| Crystal | Symmetry | System | Functional | Result | observed |
|---|---|---|---|---|---|
| intermetallic Ag₅Sn | P6̄2m | +1% biaxial strain in the (0001) plane | r²SCAN | lattice parameter along the a axis 5.158 Å; c lattice constant 4.805 Å; calculated density 9.869 g/cm3; mean NN distance 2.952 Å; shortest bond length from Ag to its first coordination sphere 2.949 Å; distance from Ag to its farthest first-shell neighbor 3.010 Å | - |
| delafossite AgInO2 | R-3m | - | HSE | lattice parameter along the a axis 3.296 Å; c lattice constant 18.89 Å; calculated density 7.141 g/cm3; mean NN distance 2.107 Å; shortest bond length from In to its first coordination sphere 2.181 Å; distance from In to its farthest first-shell neighbor 2.181 Å | a = 3.276, c = 18.875 Å (3-layer polytype, powder X-ray diffraction) |